HISS run on tetragonal Cs3Ag2Cl3Br2 (100) surface in I4/mmm, #139, 10.2 Å film finished: calculated band gap = 4.03 eV
SevenNet-l3i5 (machine-learned potential) run on rhombohedral Ti2Cr2C3N (11-20) surface in R-3m, #166, 7.3 Å film finished: surface energy = 2.35 J/m2
DD-RSH-CAM run on tetragonal Ba2InO3Br in P4/nmm, #129, neutral vacancy on the oxygen sublattice (next to 1 In), 28-atom cell finished: calculated widest gap near the Fermi level = 1.985 eV, calculated gap between filled and empty levels = 1.985 eV
BEEF-vdW run on orthorhombic CaBi2O4 (010) surface in Fdd2, #43, 8.9 Å film finished: ionization energy = 5.14 eV
PBEsol run on orthorhombic WMo2Si6 (001) surface in Fmmm, #69, 13.6 Å film finished: surface energy = 2.44 J/m2
HSE06 run on tetragonal NpNi2Ge2 (100) surface in I4/mmm, #139, 4.0 Å film (remark: not the ground state) finished: net moment = 0.85 μB/atom
r²SCAN+rVV10 run on monoclinic Ni2AlP in P2_1/c, #14 (remark: doubtful: it includes the strain energy of another functional's geometry) finished: energy of formation = -0.57 eV/atom
r2SCAN run on MgLaGa2Al in I-4m2, (100) surface, 4.3 Å film finished: density of states within about 0.2 eV of the Fermi level = 0.598 states/eV per atom
r2SCAN run on monoclinic In6P5As (100) surface in C2, #5, 12.5 Å film finished: surface energy = 0.71 J/m2
PBEsol run on tetragonal Y4Ga2O in I4/mmm, #139, neutral vacancy on the oxygen sublattice, 35-atom cell finished: density of states within about 0.4 eV of the Fermi level = 0.612 states/eV per atom
revTPSS run on CaAgAs in P-62m finished: volume = 21.1 Å³/atom; vs lab value: volume = 21.32 Å³/atom (diffraction)
PBEsol run on orthorhombic Li3PS4 in Pmn2_1, #31, substitutional iodine on the sulfur site (site 2 of 3), 1 in 16 finished: net spin moment of the cell = 1 μB, largest spin moment on one atom = 0.234 μB
PBEsol+SOC run on Pu in Fddd, (110) surface, 10.3 Å film finished: surface energy = 2.03 J/m2
HSE06 run on monoclinic Sr5N2S2 in C2/m, #12 finished: shortest distance between two atoms = 2.494 Å
r²SCAN+rVV10 run on Ti5Pt5Ge3Si2 in Cm, P substituting for Si (site 2 of 2), 1 in 6 (remark: doubtful) finished: net spin moment of the cell = 1 μB, largest spin moment on one atom = 0.307 μB
PBEsol run on monoclinic Co3Ni2ZnSi9 in C2, #5, middle pair (remark: doubtful: the cell, or its vacuum, may be too small for this result) finished: interaction energy of the pair (negative for attraction) = 0.187 eV